We ran HSE06+D3(BJ) on Eu4AgAs (Cmmm) and found that its heat of formation is -0.58 eV per atom.

When GeSiC2 (R3m) is calculated with r²SCAN, the cell parameter a is 3.153 Å, the lattice constant c is 16.17 Å, the density ρ is 4.463 g/cm3, the mean nearest-neighbour (NN) spacing is 1.774 Å, the minimum first-shell coordination distance d_min of Si is 1.928 Å and the d_max from Si to its first coordination shell is 1.928 Å.

When RaSrO2 (R-3m) is calculated with r²SCAN, the ε(0) is 31.0.

When AlPd3 (No. 194) is calculated with HSE06, the minimum optical phonon frequency ω_min at the Γ point (imaginary modes negative) is -87.25 cm-1.

When Sc3Rh2 (P-3m1) is calculated with SCAN, the average DOS within approximately ±0.2 eV of the Fermi level is 0.695 states/eV per atom.

When AlO4V (No. 216) is calculated with r²SCAN, the minimum optical phonon frequency ω_min at the Γ point (imaginary modes negative) is -25.01 cm-1.

When GaPdRuTi (No. 119) is calculated with PET-OMat-S (machine-learned potential), the elastic stiffness constant C44 is 88.04 GPa, the Poisson's ratio νH in the Hill approximation is 0.330, the longitudinal sound velocity vl (polycrystalline) is 5.466 km/s, the vt (polycrystal) is 2.752 km/s and the ΘD (elastic) is 375.5 K.

We ran LDA on Al5Mo3 (No. 65) and found that its average DOS within approximately ±0.2 eV of the Fermi level is 0.675 states/eV per atom.

We ran HSEsol on RhCuTe4 (P2/m) (-0.8% uniaxial strain along [100]) and found that its average volume per atom is 24.2 Å3/atom.

When In2SSi (No. 122) is calculated with PET-MAD-S 1.6 (machine-learned potential), the average volume per atom is 27.0 Å3/atom.

When BrClLi2 (No. 115) (at 0.5 GPa) is calculated with PBEsol, the minimum optical phonon frequency ω_min at the Γ point (imaginary modes negative) is 81.22 cm-1, the relative permittivity εr (electronic contribution, averaged over directions) is 2.727, the n∞ (orientational average) is 1.651 and the ne − no is -0.002.

We ran r²SCAN on F2Mg (No. 205) (at 2 GPa) and found that its average volume per atom is 9.8 Å3/atom. In the lab, F2Mg (P42/mnm) at ambient pressure shows a volume of 10.87 Å³/atom (diffraction).

When IrLiPbZr (No. 216) (at the lattice parameters of LiZrIrSn) is calculated with HSE06, the theoretical direct gap Eg,dir is 2.633 eV.

When CaZr2SeO8 (Cmmm) is calculated with MS-B86bl (remark: doubtful), the me* is 0.73 m₀.

When AsGaIn3NP2 (No. 6) is calculated with optB88-vdW (remark: doubtful: it includes the strain energy of another functional's geometry), the formation energy referenced to the Pmm2 phases of In4NP2As and Ga4NP2As is 1.176 meV per atom.

When GaIn4N5 (No. 12) (at the lattice parameters of Sc4GaN5) is calculated with SOGGA, the theoretical direct gap Eg,dir is 0.951 eV. As measured, Ga0.2In0.8N (alloy, P63mc) has a band gap of 0.98 eV (film, 10 K, photoluminescence).